rhombohedral Cu3 Na1 O2 (R-3m) / WC / hole mass (harmonic mean over directions): 0.823 m_e
Sb4S3Se3 (Pm) / PET-OMAD-S+D3(BJ) (machine-learned potential) / volume: 23.1 Å³/atom
monoclinic ordered PtSi0.25Ge0.75 (Pm), -1% equibiaxial strain in (100) / PBEsol / density of states within about 0.2 eV of the Fermi level: 0.235 states/eV per atom / energy relative to the unstrained cell: 2.256 meV/atom / mean in-plane stress, positive in tension: -2.260 GPa
orthorhombic Br1 Cl5 Na6 (Cmmm) / rev-vdW-DF2 / hole mass (harmonic mean over directions): 1.322 m_e
orthorhombic Cd1 Hg2 Te5 Zn2 (Imm2), uniaxial [100] strain of +0.75% / PET-OMAD-S+D3(BJ) (machine-learned potential) / volume: 30.7 Å³/atom
monoclinic Cd1 Mn1 S1 Se1 (Cm) / HSEsol / largest spin moment on one atom: 4.400 μB
vanadium disulfide, nanosheet, keeping the TaS2 lattice / PET-OMat-S (machine-learned potential) / lowest optical phonon at the zone centre (negative if imaginary): 109.6 cm⁻¹
Na5LiSe6 (Amm2) / LDA (remark: doubtful) / volume: 23.0 Å³/atom
cubic Li1 Pt1 Y2 (Fm-3m) / SCAN / density of states within about 0.2 eV of the Fermi level: 0.716 states/eV per atom / mean Fermi velocity: 3.575 10⁵ m/s
Al3P2As (P3m1), -1.5% uniaxial strain along [0001] / MS2 / energy relative to the unstrained cell: 2.373 meV/atom / uniaxial stress, positive in tension: -2.333 GPa
4H-germanium, -3% equibiaxial strain in (0001) / GFN1-xTB (tight binding) (remark: without LO-TO splitting) / highest zone-center phonon: 251 cm-1 [experimental value: unstrained Ge (Fd-3m): highest zone-centre phonon = 301 cm⁻¹ (Raman spectroscopy)]
gray arsenic, uniaxial [1-100] strain of +2.4% / PBE+D3(BJ) / lattice constant a: 3.850 Å / lattice constant c: 10.01 Å / density: 5.906 g/cm³ / mean distance to the nearest neighbour: 2.533 Å / shortest distance from As to its first shell of neighbours: 2.533 Å / longest distance from As to its first shell of neighbours: 2.579 Å [experimental value: unstrained As (R-3m): a = 3.76, c = 10.555 Å (powder, 298 K), density = 5.75 g/cm³ (printed as specific gravity)]
rhombohedral Cu1 Ti1 (R-3m) / PET-OMat-S (machine-learned potential) (remark: without LO-TO splitting) / highest zone-center phonon: 243 cm-1
HfTiO4 (F-43m) / PBE / static dielectric constant: 5.0 [experimental value: HfTiO4 (alloy, Pbcn): static permittivity = 33 (293 K, dielectric measurement at 1 kHz)]
BaSO3 (P21/m) / PBEsol / lowest optical phonon at the zone centre (negative if imaginary): 76.71 cm⁻¹ / mean electronic relative permittivity: 3.231 / long-wavelength refractive index (mean over directions): 1.798
tetragonal Li1 Mg1 Sr4 (I422), (100) plane strained biaxially by +3%, remaining dimensions unchanged / PBEsol / mean distance to the nearest neighbour: 3.653 Å / shortest distance from Sr to its first shell of neighbours: 3.694 Å / longest distance from Sr to its first shell of neighbours: 4.655 Å
monoclinic lithium metatitanate (C2/m), C2/m atomic arrangement with 39% mixed pairs / SevenNet-l3i5 (machine-learned potential) / highest zone-centre vibration of the computed cell: 688.0 cm⁻¹ / energy relative to the C2/c order: 226.1 meV/atom
rock salt titanium nitride / LDA / elastic constant C44: 180.3 GPa / Poisson's ratio (Hill average): 0.229 / longitudinal speed of sound in a polycrystal: 10.45 km/s / transverse speed of sound in a polycrystal: 6.196 km/s / elastic Debye temperature: 977.0 K [experimental value: C44 = 163 GPa (cubic), Poisson's ratio = 0.222 (ceramic, hot isostatically pressed at 180 MPa, about 99.3% dense, vibrating discs), longitudinal speed of sound = 9.4 km/s (Brillouin scattering), transverse speed of sound = 5.72 km/s (Brillouin scattering), Debye temperature = 636 K (B1, calorimetric, computed per mole of metal atoms only, low-temperature specific heat)]
Ga4P2AsSb (Pmm2) / PBE (remark: doubtful: the gap is so narrow that the bands may be inverted) / electron effective mass: 0.03 m_e
γ′-Cu3Al, +0.5% equibiaxial strain in (010) / PBE / computed band gap: 0.00 eV
InAgTi2O6 (I-42m) / LDA / hole mass (harmonic mean over directions): 2.078 m_e
orthorhombic Al8 Cu6 Ir1 Ru1 (Cmmm), uniaxial [100] strain of +1% / revPBE / volume: 13.7 Å³/atom
rhombohedral ordered Cd0.5Zn0.5Te (R3m) / PBEsol / density: 5.846 g/cm³ / mean distance to the nearest neighbour: 2.670 Å / lattice constant a: 4.421 Å / lattice constant c: 21.80 Å / mean distance from the Te site to its 4 nearest neighbours: 2.715 Å
trigonal ordered Hg0.5Zn0.5Se (P3m1) / MACE-MPA-0+D3(BJ) (machine-learned potential) / elastic constant C44: 11.84 GPa
tetragonal chromium nitride (I4/mmm) / LDA / volume: 8.1 Å³/atom [experimental value: CrN (Fm-3m): volume = 8.92 Å³/atom (diffraction)]
Cs4Fe2S5 (Cm) / PBEsol (remark: not the ground state) / magnetic moment: 0.71 μB/atom
trigonal ordered GaP0.5As0.5 (P3m1), under 4.5 GPa / CHGNet 0.3.0 (machine-learned potential) / volume: 20.8 Å³/atom
trigonal Cd1 Sn2 Te3 (P-3m1), keeping the CdGe2Te3 lattice / PBE / computed band gap: 0.00 eV
LiNbO2 (P63/mmc), +2% biaxial strain in the (0001) plane / PBEsol / electron effective mass: 1.53 m_e
CsCl-type iron monoaluminide, -0.8% equibiaxial strain in (001) / r2SCAN / density of states within about 0.2 eV of the Fermi level: 1.056 states/eV per atom / mean Fermi velocity: 2.955 10⁵ m/s / spin polarisation near the Fermi level: -82.73 % / largest spin moment on one atom: 0.888 μB [experimental value: unstrained FeAl (Pm-3m): ordered moment = 0 μB (for Fe)]
trigonal Co1 Mn1 Pd1 (P3m1) / MACE-MPA-0 (machine-learned potential) / volume: 13.5 Å³/atom
beta-tin nitride / PBEsol / lowest optical phonon at the zone centre (negative if imaginary): 28.97 cm⁻¹